First-principles data

Crystal  Space group  Case  measured  Theory  Remark  Result
Hf3BN2  Immm  -1.5% biaxial strain in the (001) plane  -  r²SCAN  -  cell length a 3.224 Å; b 4.537 Å; lattice parameter c 9.902 Å; mass per unit volume 13.17 g/cc; average distance from each atom to its closest neighbor 2.269 Å; minimum distance from B to its nearest neighbors 2.268 Å
MgZnO₂  Pmmn  -  -  r²SCAN  -  cell length a 3.003 Å; b 4.232 Å; lattice parameter c 5.989 Å; mass per unit volume 5.310 g/cc; average distance from each atom to its closest neighbor 2.100 Å
GaAl₂N₃  P6₃mc  (0001) plane strained biaxially by -1%  -  r²SCAN  -  cell length a 3.100 Å; lattice parameter c 15.25 Å; mass per unit volume 4.335 g/cc; average distance from each atom to its closest neighbor 1.892 Å; minimum distance from Al to its nearest neighbors 1.885 Å; maximum first-shell bond length around aluminum 1.893 Å
chalcopyrite CuGaSe₂  -  -  a = 5.6 Å (experimental value quoted from Hahn et al.), density 5.56 g/cm³ (chalcopyrite)  r²SCAN  -  cell length a 5.608 Å; lattice parameter c 11.10 Å; mass per unit volume 5.542 g/cc; average distance from each atom to its closest neighbor 2.414 Å; minimum distance from Se to its nearest neighbors 2.408 Å; maximum first-shell bond length around selenium 2.432 Å
Zn₄CuGaAs  P4/mmm  -  -  r²SCAN  doubtful: the k-mesh, or the interpolation on it, may be too coarse  cell length a 3.866 Å; lattice parameter c 7.388 Å
Y₄AsP₂Se  P2/m  (001) plane strained biaxially by +1.5%  -  r²SCAN  -  cell length a 7.119 Å; b 4.109 Å; lattice parameter c 6.980 Å; mass per unit volume 4.939 g/cc; average distance from each atom to its closest neighbor 2.853 Å; minimum distance from Se to its nearest neighbors 2.946 Å
HfCoNiGa  Imm2  -  -  GGA-PBEsol  -  cell length a 4.227 Å; b 4.228 Å; lattice parameter c 5.969 Å; mass per unit volume 11.39 g/cc; average distance from each atom to its closest neighbor 2.587 Å; average distance from Hf to its 8 nearest neighbors 2.587 Å
NaCdIrH₆  F4̄3m  at 7.5 gigapascals  -  HSE  -  cell length a 6.726 Å; mass per unit volume 7.285 g/cc; average distance from each atom to its closest neighbor 1.813 Å; minimum distance from Cd to its nearest neighbors 2.378 Å; maximum first-shell bond length around cadmium 2.378 Å; volumetric change -9.634 %